Computed values

With HSE03, we obtain for monoclinic ordered Si0.3Ge0.7 (Cm, #8) a calculated direct gap E_g,dir of 1.179 eV. Calculations on an atomically thin sheet of ordered GeSe0.5Te0.5 (-1% in-plane uniaxial strain perpendicular to the shortest lattice vector) with PBE0@PBE yield a calculated direct gap E_g,dir of 1.692 eV. With r²SCAN, we obtain for CsCl-type caesium auride (Pm-3m, #221) a calculated direct gap E_g,dir of 1.878 eV. Calculations on trigonal Bi4 Ge1 Te7 (P-3m1, #164) (under uniaxial strain of -1.5% in the [1-100] direction) with HSE06@PBE yield a calculated direct gap E_g,dir of 0.698 eV. Experimentally, unstrained Bi4 Ge1 Te7 (layered, alternating Bi2Te3 quintuple and GeBi2Te4 septuple layers, PbBi4Te7 type, P-3m1) has a band gap of 0.17 eV (single crystal, 23 K, ARPES).